DFT results

formula  symmetry  case  functional  remark  result  observed
Cr2GaC  P63/mmc  -  LAK  -  cell volume per atom 12.4 Å³ per atom  -
jacobsite (manganese ferrite)  -  r2SCAN+U relaxed structure  HISS  -  calculated band gap Eg 2.46 eV  MnFe2O4 (Fd-3m): band gap = 1.5 eV (nanostructure, 6 nm, diffuse reflectance)
FeAl2O4  Fd-3m  -  revTPSS  -  calculated lowest direct bandgap 0.44 eV  -
cubic Laves phase HoPt₂  -  -  r2SCAN0  -  cell volume per atom 18.1 Å³ per atom  volume = 18.19 Å³/atom (diffraction)
wolframite-type magnesium tungstate  P2/c  -  r2SCAN+D4  -  calculated band gap Eg 3.81 eV  optical gap = 4.17 eV (at an unstated temperature, by ultraviolet–visible spectroscopy, on a sample made by solid-state reaction)
B11 ZrAg  P4/nmm  -  vdW-DF3-opt2  -  enthalpy of formation -0.15 eV per atom  -
zinc-blende gallium antimonide  F4̄3m  -  r2SCAN0  -  calculated lowest direct bandgap 1.68 eV  band gap = 0.68 eV (sphalerite, 298 K)
cubic perovskite cesium lead chloride  -  -  r2SCANh  -  elastic tensor component C33 57.2 GPa; elastic tensor component C44 5.5 GPa; elastic tensor component C66 5.5 GPa  C44 = 5.04 GPa (by ultrasound)
B₆Ba₂H₄O₁₃  P2₁  -  r2SCAN0  -  a-axis length 6.809 Å; b-axis length 8.677 Å; c-axis length 8.441 Å; angle β between lattice vectors a and c 100.71 degrees  -
CeIn₃  Pm3̄m  -  RPBE  -  cell volume per atom 27.2 Å³ per atom  volume = 25.80 Å³/atom (diffraction)
ThCr2Si2-type As₂BaPd₂  I4/mmm  -  r2SCAN+D4  -  cell volume per atom 21.0 Å³ per atom  -
ZrSiS (zirconium silicon sulfide)  P4/nmm  -  HSE06+D3  -  enthalpy of formation -1.50 eV per atom  -
rhombohedral cesium germanium chloride  R3m  -  vdW-DF2  -  cell volume per atom 33.9 Å³ per atom  -
half-Heusler MnPtSn  F4̄3m  -  HSEsol  -  net spin moment 1.46 Bohr magnetons per atom  saturation moment per atom = 1.17 μB (C1b)
monoclinic lead chromate  -  -  revPBE  it relaxed far from the starting structure  shear modulus of a randomly oriented polycrystal 11.8 GPa; polycrystalline Young's modulus E 29.2 GPa; ν_iso 0.239; elastic tensor component C11 70.5 GPa; elastic tensor component C12 5.5 GPa; elastic tensor component C13 16.9 GPa  -
barringerite (diiron phosphide)  -  -  rev-vdW-DF2  -  cell volume per atom 10.9 Å³ per atom  volume = 11.46 Å³/atom (295 K, diffraction)